HSEsol run on θ-aluminum oxide, biaxially strained by +1.5% in the (001) plane finished: calculated smallest direct gap = 6.194 eV; vs expt.: unstrained Al2O3 (α, R-3c): band gap = 8.8 eV (300 K)
HSE06+D3(BJ) run on silica [P6₄22], biaxially strained by -1.6% in the (0001) plane finished: calculated smallest direct gap = 7.623 eV; vs expt.: unstrained SiO2 (P42/mnm): optical gap = 8.75 eV (single crystal, 290 K, optical absorption threshold)
optB88-vdW run on Mo2SeTe3 [P3m1], -1% uniaxial strain along [0001] finished: calculated smallest direct gap = 0.784 eV
PBEsol run on CsCu2Cl3 [Cmcm], +1.5% biaxial strain in the (001) plane finished: calculated smallest direct gap = 1.933 eV; vs expt.: CsCu2Cl3 (Cmcm): optical gap = 4.33 eV (film, 90 K, optical absorption)
PBEsol run on InGaAl₄N₆ [Cm], biaxially strained by +0.8% in the (100) plane finished: calculated smallest direct gap = 2.403 eV
GW (G0W0 from PBE) run on marcasite iron(II) disulfide, biaxially strained by -1% in the (001) plane finished: calculated smallest direct gap = 1.079 eV
r2SCAN run on cubic HfO2 [Fm-3m] finished: calculated smallest direct gap = 3.979 eV; vs expt.: HfO2 (monoclinic, P21/c): smallest direct gap = 5.61 eV (powder, 300 K, diffuse reflectance)
HSE06@PBE run on Zn2STe [P3m1], at 0.5 GPa finished: calculated smallest direct gap = 1.027 eV
LDA run on YScGaN₃ [P3m1] finished: calculated smallest direct gap = 1.749 eV
r2SCAN+rVV10 run on Cd₅ZnS₅Se [P2], ε = +3% along [001], all other strain components zero finished: calculated smallest direct gap = 1.361 eV
HSE06@PBE run on Mg2Zn3O5 [Imm2], -4.5% uniaxial strain along [100] finished: calculated smallest direct gap = 3.299 eV; vs expt.: Zn0.6Mg0.4O (alloy, wurtzite, P63mc): optical gap = 4.35 eV (film, 298 K, approximate, excitonic absorption edge, barrier layers, optical transmittance)
HSE06@PBE run on InGa2AlP4 [Pm], +1% uniaxial strain along [001] finished: calculated smallest direct gap = 1.993 eV
revPBE run on Ba₂ZrPbO₆ [P4/mmm] finished: calculated smallest direct gap = 0.732 eV
PBE run on LiNbO3 [C2/m] finished: calculated smallest direct gap = 3.782 eV; vs expt.: LiNbO3 (R3c): smallest direct gap = 3.9 eV (single crystal, 298 K, direct transition)
PBEsol run on K6OBr4 [R-3c] finished: calculated smallest direct gap = 1.794 eV
WC run on PTO [Pm3̄m], in the PbHfO₃ lattice finished: calculated smallest direct gap = 1.703 eV
HSE06@PBE run on CaMg2Bi2 [P-3m1] finished: calculated smallest direct gap = 1.174 eV
HSE06@PBE run on Pb₂HfSnO₆ [I4/m] finished: calculated smallest direct gap = 3.552 eV
PBE run on Pb₂SnTiO₆ [P4mm], biaxially strained by -4.5% in the (001) plane finished: calculated smallest direct gap = 1.848 eV
GW (G0W0 from LDA) run on STO [P4mm] finished: calculated smallest direct gap = 3.875 eV; vs expt.: SrTiO3 (cubic perovskite): smallest direct gap = 3.75 eV (298 K, Gamma-Gamma)
r2SCAN run on zinc-blende manganese mononitride [F4̄3m] (remark: doubtful: the gap is so narrow that the bands may be crossed or inverted) finished: calculated smallest direct gap = 0.485 eV
HSE06@PBE run on SiGe [P-6m2], -1.5% biaxial strain in the (10-10) plane, other dimensions held finished: calculated smallest direct gap = 1.025 eV
r2SCAN+rVV10 run on K₂AgTaS₄ [Fddd] finished: calculated smallest direct gap = 2.756 eV
HSE06@PBE run on sodium thioarsenate [I4̄3m], in the Na₃PS₄ lattice finished: calculated smallest direct gap = 2.480 eV
GW (G0W0 from LDA) run on B1 cesium fluoride finished: calculated smallest direct gap = 8.564 eV
LDA run on rock-salt cesium bromide [Fm3̄m] finished: calculated smallest direct gap = 4.057 eV; vs expt.: CsBr (CsCl type, Pm-3m): band gap = 7.3 eV (mostly low-temperature values)
GLLB-SC run on rhombohedral scandium fluoride [R3̄c] finished: calculated smallest direct gap = 10.95 eV
HSE06 run on scandium niobate [P4̄m2], under 3 GPa pressure finished: calculated smallest direct gap = 3.629 eV; vs expt.: ScNbO4 (monoclinic wolframite-type, P2/c) at ambient pressure: band gap = 4.8 eV (powder, UV-vis diffuse reflectance)
HSE06 run on HfSnO4 [Cmmm], +1% biaxial strain in the (001) plane finished: calculated smallest direct gap = 3.999 eV
PBEsol run on GeSiO₄ [Cmmm] finished: calculated smallest direct gap = 2.434 eV
r2SCAN run on LaLuTaNbO₈ [P2], biaxially strained by +2% in the (010) plane, cell otherwise fixed finished: calculated smallest direct gap = 4.132 eV
GLLB-SC run on W₄Se₅S₃ [Cm] finished: calculated smallest direct gap = 1.695 eV